First-principles data

Formula, Space group, System, observed, Functional, Remark, Atomic volume [Å3/atom]
Cs2La2SSe3, #156, -, -, r2SCAN+D3(BJ), -, 34.8
CsRbOsO2F4, Cm, -, -, DFT (LDA), -, 16.0
Re4S4Te3Se, R3m, +1% biaxial strain in the (0001) plane, -, DFT-r2SCAN, -, 21.3
Ti2IrNi3, #166, -, -, AM05, -, 12.9
WOBr3, C2/m, -, -, vdW-DF-cx, -, 24.5
rubidium hydrosulfide, #11, -0.75% (010) biaxial strain, -, DFT-r2SCAN, -, 26.4
Sc2Pd2Zn, #71, -, -, DFT-PBEsol, -, 17.6
CdTl4P4S, #160, pressure: 1.5 GPa, -, DFT-PBEsol, -, 26.1
YSc2In2N5, #12, -, -, DFT-r2SCAN, -, 12.6
Sc2ZrIn, P4/mmm, +1% biaxial strain in the (001) plane, -, r2SCAN+D3(BJ)-ATM, -, 22.9
TiPt2Ag, #139, -, -, DFT-r2SCAN, -, 15.4
Zr3SeS2, R32, -, -, r2SCAN+D3(BJ)-ATM, -, 18.5
Ag3Al5, #38, -, -, EAM (force field), doubtful: it relaxed to a cell whose proportions differ from the given one's by over 8%, 16.7
L12 PtPd3, -, -, -, SCAN, -, 14.7
Sc2Ti3Ir, #166, -, -, SCAN+rVV10, -, 18.4
CaGeF6, #166, -, -, DFT-PBEsol, -, 11.6
MgYInSiO6, R3, -, -, DFT-r2SCAN, -, 10.3
Ti2SiGeO8, #119, -, -, DFT-r2SCAN, -, 10.1
YNi4In, #216, -, -, SCAN+rVV10, -, 13.9
HfCl2I2, P2/c, -, -, r2SCAN+rVV10, -, 34.4
Pb5SnS4Se2, #164, -, -, DFT-r2SCAN, -, 27.2
double perovskite strontium aluminum tantalate, #225, -, -, revTPSS, -, 11.9
orthorhombic Bi2Se3, Pnma, -, volume = 28.11 Å³/atom (diffraction), PET-OMat-S+D3(BJ) (machine-learned potential), -, 27.3
zirconium disulfide, #12, -, -, SCAN+rVV10, -, 23.1
HfGeSe, #129, -, volume = 18.61 Å³/atom (diffraction), DFT (LDA), -, 17.8
MgCd2ZnTe4, #25, -, -, DFT-PBEsol, -, 32.3
Zn2Sc2Zr, #139, -, -, DFT-r2SCAN, -, 19.8
Mg4SeTe3, #121, +0.8% (001) biaxial strain, -, DFT-PBEsol, -, 31.6
delafossite YCuO2, #166, +1% [11-20] uniaxial strain, -, PET-MAD-S 1.6+D3(BJ) (machine-learned potential), -, 15.2
ScTiMn4, #216, -2% (111) biaxial strain, -, DFT-r2SCAN, doubtful, 13.6
TiTa2C2, #71, -, -, rMS-RPBEl, -, 12.8
Ti6ZnSn, Pm-3, -, -, HSEsol, -, 16.5